According to GFN1-xTB (tight binding), germanium (Ge) [Ia-3, #206] has an atomic volume of 23 A^3/atom. Experimentally, Ge (Fd-3m) has a volume of 22.64 Å³/atom (298 K, diffraction).
At the RPBE level, ordered WGe₀.₅Si₁.₅ [C2/m, #12] (+1% strain applied along the [100] axis) shows a DOS near E_F (about ±0.4 eV) of 0.167 states/eV per atom.
At the GGA-PBE level, a two-dimensional crystal of Hf₂PtS₅Se (+2% in-plane uniaxial strain perpendicular to the shortest lattice vector) (remark: doubtful) shows an ionization potential of 5.9 eV.
According to GGA-PBE, GdVO4 [I41/amd] (-2% biaxial strain in the (110) plane) has an atomic volume of 14 A^3/atom. Experimentally, unstrained GdVO4 (I41/amd) has a volume of 13.63 Å³/atom (diffraction).
At the GGA-PBEsol level, ordered Na₀.₅Li₀.₅Te [P6₃/mmc, #194] (+0.75% biaxial strain parallel to (0001)) shows an elastic strain energy of 0.473 meV/atom and a mean in-plane stress σ_∥ (positive = tensile) of 0.409 GPa.
According to GGA-PBE, Na₂FeVO₄ [C2/m, #12] has a ρ of 4.210 g cm⁻³, an average nearest-neighbor distance of 2.083 Å, a lattice parameter a of 10.96 Å, a lattice parameter b of 3.044 Å, a lattice parameter c of 5.200 Å and a lattice angle β of the conventional cell of 99.59 degrees.
According to HSE, double perovskite cesium silver indium bromide has a calculated VBM–CBM gap of 1.3 eV. As measured, it has an optical gap of 2.36 eV (powder, diffuse reflectance).
According to r²SCAN, ZrMo₅N₆ [C2/m, #12] (remark: doubtful: it includes the strain energy of another functional's geometry) has an E_form of -0.7 eV per atom.